First-principles data

Task: estimate the PBEsol result for ordered AlP$_{0.25}$As$_{0.5}$Sb$_{0.25}$ [Pm] (+0.8% [001] uniaxial strain).
Answer: volume 23.8 Å³/atom

Q: What does PET-OMat-S+D3(BJ) (machine-learned potential) give for ordered In$_{0.25}$Ga$_{0.75}$Se [P3m1] (+2% isotropic strain within the (0001) plane)?
A: The volume is 26.3 Å³/atom.

Task: estimate the CHGNet 0.3.0 (machine-learned potential) result for ordered AlAs$_{0.5}$Sb$_{0.5}$ [R3m] (remark: without LO-TO splitting).
Answer: highest zone-center phonon 265 cm-1

Q: What does HSE06@PBE give for SnSi$_{5}$C$_{6}$ [P3m1] (-1.5% [11$\bar{2}$0] uniaxial strain)?
A: The theoretical smallest direct gap is 3.330 eV.

Q: What does PBE give for ZrSiC$_{2}$ [R3m] (+1.5% isotropic strain within the (0001) plane)?
A: The energy relative to the unstrained cell is 5.516 meV/atom and the mean in-plane stress, positive in tension is 4.318 GPa.

Task: estimate the PBE result for Ga$_{2}$TaSc [Pmm2] (remark: doubtful: it includes the strain energy of another functional's geometry).
Answer: formation energy -0.19 eV/atom

Q: What does PET-OMat-S+D3(BJ) (machine-learned potential) give for ordered AlP$_{0.5}$As$_{0.5}$ [R3m] (same cell size and shape as Ga$_{2}$PAs)?
A: The elastic constant C44 is 37.53 GPa, the Poisson's ratio (Hill average) is 0.274, the longitudinal speed of sound in a polycrystal is 6.668 km/s, the transverse speed of sound in a polycrystal is 3.720 km/s and the elastic Debye temperature is 443.3 K.

Q: What does LDA give for ScAlO3 [R3c] (remark: without LO-TO splitting)?
A: The highest zone-center phonon is 715 cm-1.

Q: What does r2SCAN+rVV10 give for BiSbSe$_{2}$Te [R3m]?
A: The volume is 30.0 Å³/atom.

Task: estimate the PBE0 result for ordered Sn$_{0.25}$Ge$_{0.125}$Si$_{0.625}$ [R3m].
Answer: theoretical smallest direct gap 1.019 eV

Task: estimate the PBE result for rock-salt SnSe [Fm$\bar{3}$m].
Answer: lattice constant a 6.057 Å, density 5.907 g/cm³, mean distance to the nearest neighbour 3.029 Å, shortest distance from Sn to its first shell of neighbours 3.029 Å and longest distance from Sn to its first shell of neighbours 3.029 Å
As measured, it has a = 5.99 Å (NaCl type, 298 K). As measured, SnSe (orthorhombic distorted rock salt, Pnma) has a density of 6.18 g/cm³ (300 K).

Q: What does RPBE give for LiIO$_{3}$ [P6$_{3}$] (remark: doubtful: it includes the strain energy of another functional's geometry)?
A: The formation energy is -0.61 eV/atom.
In experiments on it, the formation enthalpy is -503 kJ/mol (298 K).

Q: What does vdW-DF-C09 give for Li$_{3}$InH$_{8}$N$_{4}$ [I$\bar{4}$]?
A: The hole mass (harmonic mean over directions) is 2.388 m_e.

Task: estimate the GLLB-SC result for CsKH$_{6}$SnO$_{6}$ [R3] (+3% isotropic strain within the (0001) plane) (remark: doubtful).
Answer: hole mass (harmonic mean over directions) 3.522 m_e

Task: estimate the vdW-DF-cx result for BN [Fmm2] (-1% [010] uniaxial strain).
Answer: energy relative to the unstrained cell 0.137 meV/atom and uniaxial stress, positive in tension -0.514 GPa

Q: What does SevenNet-0 (machine-learned potential) give for ordered Mg$_{0.5}$Zn$_{0.5}$Se [P3m1] (remark: without LO-TO splitting)?
A: The highest zone-center phonon is 266 cm-1.

Task: estimate the PBE result for HgVSc [I4mm] (remark: not the ground state).
Answer: density of states within about 0.2 eV of the Fermi level 0.892 states/eV per atom, mean Fermi velocity 2.533 10⁵ m/s, spin polarisation near the Fermi level 24.21 % and largest spin moment on one atom 0.654 μB

Q: What does LDA give for Bi$_{2}$Pb$_{2}$Se$_{5}$ [P$\bar{3}$m1] (+2% (0001) biaxial strain, out-of-plane dimension fixed)?
A: The theoretical smallest direct gap is 0.355 eV.

Q: What does GFN1-xTB (tight binding) give for TiSSe [P$\bar{3}$m1] (-2% [1$\bar{1}$00] uniaxial strain) (remark: doubtful: it relaxed to a cell whose proportions differ from the given one's by over 8%)?
A: The volume is 18.0 Å³/atom.

Task: estimate the PBE result for CdC6 [P6/mmm] (remark: doubtful).
Answer: density 2.320 g/cm³, lattice constant c 8.356 Å and mean distance from the Cd site to its 18 nearest neighbours 4.367 Å

Q: What does PET-OMAD-S (machine-learned potential) give for MoZrN$_{2}$ [P4/mmm]?
A: The lowest optical phonon at the zone centre (negative if imaginary) is -140.2 cm⁻¹.

Task: estimate the PBE+D3(BJ) result for zinc-blende AlAs.
Answer: volume 22.8 Å³/atom
When AlAs (F-43m) is measured, the volume is 22.67 Å³/atom (diffraction).

Q: What does PBE give for Nb$_{3}$AsP$_{2}$ [Cm] (+1.5% isotropic strain within the (001) plane)?
A: The density of states within about 0.4 eV of the Fermi level is 0.288 states/eV per atom.

Q: What does PBE give for Nb$_{2}$Ti$_{3}$N$_{5}$ [R$\bar{3}$m] (-2.4% isotropic strain within the (10$\bar{1}$0) plane)?
A: The lattice constant a is 3.067 Å, the lattice constant c is 36.85 Å, the density is 6.780 g/cm³, the mean distance to the nearest neighbour is 2.119 Å, the shortest distance from Nb to its first shell of neighbours is 2.170 Å and the longest distance from Nb to its first shell of neighbours is 2.190 Å.

Task: estimate the MACE-MPA-0 (machine-learned potential) result for orthorhombic NiGe [Pnma].
Answer: volume 13.7 Å³/atom
Measurements on it find a volume of 13.40 Å³/atom (diffraction).

Q: What does PBEsol give for NiPd$_{2}$Mn [Pmm2] (+1.8% [100]/[010] shear strain)?
A: The density of states within about 0.2 eV of the Fermi level is 1.182 states/eV per atom, the mean Fermi velocity is 2.253 10⁵ m/s, the largest spin moment on one atom is 3.505 μB, the energy relative to the unstrained cell is 1.370 meV/atom and the shear stress is 1.860 GPa.

Q: What does PBE+D3(BJ) give for Sn$_{3}$S$_{4}$Se$_{2}$ [P$\bar{3}$m1]?
A: The theoretical smallest direct gap is 1.146 eV.

Q: What does SevenNet-0 (machine-learned potential) give for rhombohedral LaGaO3 [R-3c]?
A: The lowest optical phonon at the zone centre (negative if imaginary) is 19.82 cm⁻¹.

Q: What does PBEsol give for TiNi$_{6}$Si$_{2}$ [P$\bar{6}$] (at 9 GPa)?
A: The lattice constant a is 6.534 Å, the lattice constant c is 2.589 Å, the density is 7.914 g/cm³, the mean distance to the nearest neighbour is 2.330 Å and the mean distance from the Ni site to its first shell of neighbours is 2.452 Å.

Q: What does optB88-vdW give for ZrPtS4 [C2/m] (-0.75% biaxial strain in the (100) plane)?
A: The volume is 20.8 Å³/atom.

Task: estimate the LDA result for SnSi3Ge4 [P3m1].
Answer: volume 22.4 Å³/atom

Task: estimate the GFN1-xTB (tight binding) result for Ni$_{3}$PtSi$_{4}$ [Pm] (+1.5% isotropic strain within the (001) plane) (remark: doubtful: it relaxed to a cell whose proportions differ from the given one's by over 8%).
Answer: volume 14.7 Å³/atom